{"compound": "KSb5S8", "space_group": "Pc", "method": "LDA", "volume [A^3/atom]": 23.8}
{"compound": "Ba4Ru3O10", "space_group": "Cmce", "method": "r2SCAN", "compression modulus [GPa]": 109, "observed": "bulk modulus = 113.3 GPa (X-ray diffraction to 5.4 GPa)"}
{"compound": "AsRb3S11Ta2", "space_group": "Cc", "method": "r2SCAN, corrected for spin-orbit coupling", "ΔH_f [eV per atom]": -0.99}
{"compound": "rock-salt BaSe", "space_group": "Fm-3m", "method": "SCAN", "ΔH_f [eV per atom]": -2.35, "observed": "formation enthalpy = -89 kcal/mol (298.15 K)"}
{"compound": "PdSe (palladium(II) selenide)", "space_group": "P4_2/mbc", "method": "vdW-DF3-opt2", "volume [A^3/atom]": 20.1, "observed": "volume = 19.50 Å³/atom (153 K, diffraction)"}
{"compound": "Cu12S13Sb4 tetrahedrite", "method": "r2SCAN", "ΔH_f [eV per atom]": -0.31, "observed": "formation enthalpy = -929.8 kJ/mol, or -0.3323 eV/atom (powder, 298 K, EMF with a Cu+ solid electrolyte)"}
{"compound": "beta-pyrochlore CsO6Os2", "method": "r2SCAN+rVV10", "remark": "in its own antiferromagnetic order", "magnetic moment per atom [μB per atom]": 0.00}
{"compound": "chalcopyrite magnesium silicon phosphide", "space_group": "I-42d", "method": "revPBE", "ΔH_f [eV per atom]": -0.44}
{"compound": "Dy4GaS9Sb", "space_group": "Aea2", "method": "PBEsol", "cell parameter a [Å]": 13.341, "lattice parameter b [Å]": 13.605, "c [Å]": 13.904, "observed": "a = 13.476, b = 13.81, c = 14.011 Å (293 K, diffraction, on the paper's own axes)"}
{"compound": "α-beryllium sulfate", "method": "PET-OMat (a learned potential that was trained on PBE), at its own relaxed structure and not DFT's", "volume [A^3/atom]": 12.3, "observed": "volume = 11.59 Å³/atom (diffraction)"}
{"compound": "alunite (Al3H6KO14S2)", "method": "r2SCAN+D3", "compression modulus [GPa]": 70}
{"compound": "iridarsenite (IrAs2)", "space_group": "P21/c", "method": "optB86b-vdW", "volume [A^3/atom]": 17.8, "observed": "volume = 17.34 Å³/atom (diffraction)"}
{"compound": "cadmium chromium selenide spinel", "method": "PBE+U", "Cr spin moment [Bohr magnetons]": 3.16}
{"compound": "beta-Bi2Mo2O9", "method": "B3LYP", "high-frequency relative permittivity": 4.39}
{"compound": "ScSI", "space_group": "Pmmn", "system": "on the r2SCAN+rVV10 structure", "method": "QSGW", "computed minimum direct band gap [eV]": 3.77}
{"compound": "CdCl2-type cobalt chloride", "space_group": "R-3m", "system": "at the r2SCAN+U+rVV10 geometry", "method": "r2SCAN+U+rVV10 with independent particles and G0W0's gap, at 589 nm", "n": 1.99, "optical birefringence": 0.0809, "observed": "refractive index = 1.51 (at 630 nm)"}